How well do first-principles methods describe Tb3Mn2C6 (P63/m)?

### Lattice constant a
| source | value | notes |
|---|---|---|
| measured | 8.105 Å | single crystal, single-crystal X-ray diffraction |
| DFT (PBE) | 8.116 Å | calculated |

### Lattice constant c
| source | value | notes |
|---|---|---|
| measured | 5.005 Å | single crystal, single-crystal X-ray diffraction |
| DFT (PBE) | 4.994 Å | calculated |